First-principles data

- Mg3Zn3S2Se4 in #8: PBEsol θ_D^el 272.9 K, m_h* (harmonic average over directions) 0.408 mₑ
- InAlB2P4 in Pmm2, at 7.5 GPa: LDA (remark: without LO-TO splitting) ω_max(Γ) 689 cm^-1
- MoIrPt8 in #83: LDA electronic density of states near the Fermi level (within about 0.4 eV) 0.992 states/eV per atom
- Fe2Pd5Pt in #139: HSE06 net magnetic moment μ 1.2 Bohr magnetons per atom
- ZrAuGaSn in #2: LDA (VWN) electronic density of states near the Fermi level (within about 0.4 eV) 0.445 states/eV per atom
- MgTa3C in Pm-3m: HISS+SOC electronic density of states near the Fermi level (within about 0.2 eV) 0.362 states/eV per atom
- ZrPt2S2Se4 in #12, lattice parameters set to ZrSn2S2Se4 values: r2SCAN+rVV10 frequency of the lowest Γ-point optical mode (negative values denote imaginary frequencies) -40.03 cm^-1
- Sc2InGaN4 in Pm: SevenNet-l3i5 (machine-learned potential) frequency of the lowest Γ-point optical mode (negative values denote imaginary frequencies) 102.0 cm^-1
- YSc3Pt4Sb4 in #215: PBEsol ΔE_f -1.2 eV atom⁻¹
- TiCuAl in #74: SOGGA average volume per atom 14 Å³/atom
- orthorhombic OsB2, at 6 GPa: PET-OMat-S (machine-learned potential) average volume per atom 9 Å³/atom [lab value: OsB2 (Pmmn) at ambient pressure: volume = 9.14 Å³/atom (diffraction)]
- AlB3As2P2 in #42: LDA Voigt–Reuss–Hill shear modulus 100.8 GPa, Hill Young's modulus E_H 240.2 GPa, maximum zone-centre vibrational frequency of the computational cell 715.5 cm^-1, ΔE_mix vs. P-4m2 B2AsP and P-4m2 Al2AsP 176.2 meV/atom, ν_H 0.191, H_V (empirical estimate) 15.23 GPa
- LaYMn2Fe2P4 in #21: MACE-MPA-0 (machine-learned potential) ΔE_f -1.0 eV atom⁻¹
- AlInSSe2 in #9: AM05 average volume per atom 27 Å³/atom
- infinite-layer CaCuO2: PET-OMAD-S (machine-learned potential) average volume per atom 11 Å³/atom
- TiTe3 in #11, at 4 GPa: rVV10 frequency of the lowest Γ-point optical mode (negative values denote imaginary frequencies) 38.51 cm^-1
- InGaAsBi in #24: PET-OMAD-S (machine-learned potential) (remark: metallic, and in good metals electrons carry most of the heat; the lattice part leaves out scattering by electrons, so may be too high) frequency of the lowest Γ-point optical mode (negative values denote imaginary frequencies) 35.54 cm^-1, isotropic average of the lattice thermal conductivity tensor at room temperature 3.323 W/mK, κ_l,avg (300 K, no isotope scattering) 3.326 W/mK
- Hf2Au3Cu in #99: r2SCAN+D3(BJ) ΔE_f -0.5 eV atom⁻¹
- AgGaSeTe in #9: PBEsol Voigt–Reuss–Hill shear modulus 18.41 GPa, Hill Young's modulus E_H 49.60 GPa, ν_H 0.347, longitudinal wave speed c_L in a polycrystal 3.648 km s⁻¹, v_t (polycrystal) 1.764 km s⁻¹
- ordered K0.5Na0.5BaBr3 in #146: HSE06 calculated bandgap energy 5.7 eV
- ordered Sr0.25Ca0.75RhSn in #107: SevenNet-l3i5 (machine-learned potential) average volume per atom 25 Å³/atom
- RbCuC2 in #123: LDA+SOC frequency of the lowest Γ-point optical mode (negative values denote imaginary frequencies) 39.94 cm^-1
- LaYH4 in P4/nmm, 2 + 2 superlattice: PBEsol phonon contribution to the basal-plane electrical resistivity at room temperature 15.58 μΩ·cm, 300 K lattice-scattering resistivity along c 20.98 μΩ·cm, λ_e-ph 0.226, electronic MFP λ_e (T = 300 K) 9.942 nm
- TiMo2AlN4 in #156: PBEsol C33 450.1 GPa, C44 57.75 GPa, ν_H 0.391, longitudinal wave speed c_L in a polycrystal 7.329 km s⁻¹, v_t (polycrystal) 3.097 km s⁻¹, θ_D^el 462.4 K
- VRh2Ga in #123: PBEsol bulk elastic modulus 235 GPa
- BiIn2SbTe6 in #8: LDA (remark: doubtful: it includes the strain energy of another functional's geometry) ΔE_f -0.2 eV atom⁻¹
- Ge2TiCl8 in #12: TASK (remark: doubtful) electron band mass 1.31 mₑ
- CoAsO4 in C2/m, +2.4% biaxial strain in the (100) plane: r2SCAN+rVV10 calculated direct gap E_g,dir 1.849 eV
- Ba2SrNAs in #123: r2SCAN average volume per atom 30 Å³/atom
- BaYAgSTeSe in #36: r2SCAN calculated bandgap energy 1.5 eV
- ScPt2Zn3 in P6/mmm, +1% biaxial strain in the (0001) plane, other dimensions held: r2SCAN electronic density of states near the Fermi level (within about 0.2 eV) 0.537 states/eV per atom, energy difference ΔE with respect to the unstrained lattice 3.061 meV/atom, average of the two in-plane principal stresses (tension taken as positive) 2.932 GPa
- ordered LaNiAs0.5Sb0.5 in #38: HSE06 electronic density of states near the Fermi level (within about 0.4 eV) 0.348 states/eV per atom